BaBe2ZnB2O6F2 (P-3): calculated and measured properties

### Lattice constant c
| source | value | notes |
|---|---|---|
| HSE06 | 7.786 Å | calculated |
| r2SCAN | 7.684 Å | calculated |
| measured | 7.704 Å | 293 K, X-ray diffraction |

### Lattice constant a
| source | value | notes |
|---|---|---|
| r2SCAN | 4.599 Å | calculated |
| HSE06 | 4.597 Å | calculated |
| measured | 4.6 Å | 293 K, X-ray diffraction |